Formula  Space group  Case  measured  Theory  Remark  Result
trigonal ordered InP0.5As0.5  P3m1, no. 156  -  -  PBE0  -  computed minimum vertical band gap 1.421 eV
monoclinic As2TaNbO8  Pm, no. 6  -  -  DFT-PBEsol  -  mean atomic volume 13 Å3/atom
tetragonal YHF2  P4/mmm, no. 123  -  -  SevenNet-l3i5 (machine-learned potential)  -  mean atomic volume 21 Å3/atom
trigonal InAl4GaN6  P3m1, no. 156  biaxial ε∥ = +1%, (10-10) plane  -  DFT (LDA)  -  c-axis lattice parameter 15.62 Å; crystallographic density Dx 4.603 g/cm3; mean nearest-neighbour distance 1.911 Å; shortest In–neighbor distance in the first coordination shell 2.056 Å; longest In bond length in the first coordination shell 2.182 Å; lattice strain Δd/d0 of the (10-10) planes -0.672 %
hexagonal Y5GaN6  P-6m2, no. 187  -  -  PET-OMAD-S (machine-learned potential)  -  incompressibility 133 GPa
orthorhombic TiGeO4  Cmmm, no. 65  -  -  DFT-PBE  -  elastic Debye temperature θD 736.6 K
ScInN2  P4/mmm  on the lattice of ScGaN2  -  LAK  -  computed minimum vertical band gap 1.714 eV
orthorhombic Hf3VCN3  Amm2, no. 38  -  -  SCAN  -  DOS within ~0.2 eV of EF 0.244 states/eV per atom; spin polarization P close to the Fermi level 2.29 %; largest local magnetic moment (spin contribution) 1.670 μB
orthorhombic CrTaS4  Cmmm, no. 65  -  -  DFT-PBEsol  -  computed energy gap 0.0 eV
trigonal CaZn2As2  P-3m1, no. 164  -  -  HSE06@PBE  -  computed minimum vertical band gap 1.192 eV
tetragonal MgSnO2  P4mm, no. 99  using the CdSnO2 cell parameters  -  DFT (LDA)  -  directionally averaged hole effective mass (harmonic mean) 1.098 m_e
monoclinic ZrMoS4  P2/m, no. 10  -  -  optB88-vdW  -  DOS within ~0.2 eV of EF 0.664 states/eV per atom
VMoSe3Te  -  2D sheet  -  DFT-PBEsol  -  DOS within ~0.2 eV of EF 0.675 states/eV per atom
orthorhombic In3AlP3As  Amm2, no. 38  -  -  DFT (LDA)  -  mean atomic volume 19 Å3/atom
tetragonal Nb5FeSn2  I4/mcm, no. 140  -  -  DFT-PBE  -  formation enthalpy -0.1 eV/atom
CdHg2Zn2S5  Imm2  -  -  DFT (r2SCAN)  -  me* 0.12 m_e
SnGeN2  Ima2  +3% biaxial strain in the (010) plane  -  DFT-PBE  -  lattice constant a 5.879 Å; unit cell dimension b 7.679 Å; c-axis lattice parameter 5.309 Å; crystallographic density Dx 6.079 g/cm3; mean nearest-neighbour distance 1.995 Å; shortest N–neighbor distance in the first coordination shell 1.866 Å
monoclinic HfZrTi2Se8  Pm, no. 6  -  -  MACE-MPA-0+D3(BJ) (machine-learned potential)  -  formation enthalpy -1.2 eV/atom
HfZr2S6  -  2D sheet, uniaxial strain εyy = +3%, y in-plane and ⊥ shortest lattice vector  -  DFT (LDA)  -  ionization potential (IP) 6.5 eV
rhombohedral Li2MgMn3O8  R-3m, no. 166  -  -  DFT-PBE  -  mean atomic volume 10 Å3/atom
hexagonal SnSeTe  P63mc, no. 186  at a pressure of 0.5 GPa  -  PBE+D3(BJ)  -  volume change -0.971 %
monoclinic ordered W0.5Mo1.5N  C2/m, no. 12  biaxial ε∥ = +1%, (010) plane  -  SevenNet-l3i5 (machine-learned potential)  -  mean atomic volume 12 Å3/atom
trigonal HfPtSSe3  P3m1, no. 156  -  -  DFT (LDA)  -  DOS within ~0.2 eV of EF 0.130 states/eV per atom
cubic Ni3Pd  Fm-3m, no. 225  at a pressure of 2 GPa  Ni0.75Pd0.25 (alloy, Fm-3m) at ambient pressure: saturation moment per atom = 0.59 μB  DFT-PBEsol  -  net magnetization 0.5 μ_B/atom
HfTaNbSe6  P3m1  -  -  rev-vdW-DF2  -  DOS within ~0.2 eV of EF 0.496 states/eV per atom
beta-Si3N4  P63/m  +1.5% biaxial strain in the (0001) plane  unstrained Si3N4 (P63/m): volume = 10.39 Å³/atom (150 K, diffraction)  PBE+D3  -  mean atomic volume 11 Å3/atom
orthorhombic TaNb2C3  Immm, no. 71  biaxial ε∥ = -1%, (001) plane  -  DFT (LDA)  -  mean atomic volume 11 Å3/atom
trigonal InGa3Al2Sb6  P3m1, no. 156  -  -  DFT (r2SCAN)  -  computed energy gap 0.2 eV
cubic BaTiO3  Pm-3m, no. 221  -  Young's modulus = 120 GPa (cubic, ceramic, above Tc), C11 = 214 GPa (cubic), C12 = 140 GPa (cubic), C44 = 119 GPa (cubic); BaTiO3 (P4mm): Poisson's ratio = 0.3 (ceramic, approximate value); BaTiO3 (tetragonal, P4mm): shear modulus = 67 GPa (293 K, polycrystal average from single-crystal data)  PET-OMat-S (machine-learned potential)  -  G_Hill 104.2 GPa; Hill Young's modulus EH 257.1 GPa; C11 276.0 GPa; C12 102.7 GPa; C44 118.0 GPa; isotropic Poisson ratio (VRH) 0.233
orthorhombic Ba2TiSnO6  Pmm2, no. 25  -  -  hybrid DFT (HSE06)  -  computed energy gap 3.1 eV
hexagonal SnSe  P63mc, no. 186  -  SnSe (Fm-3m): volume = 27.27 Å³/atom (diffraction)  r2SCAN+rVV10  -  mean atomic volume 34 Å3/atom
monoclinic ordered Cd0.25Zn0.75O  Pm, no. 6  biaxial ε∥ = +1.5%, (001) plane  -  DFT-PBE  doubtful: the gap is so narrow that the bands may be inverted  me* 0.07 m_e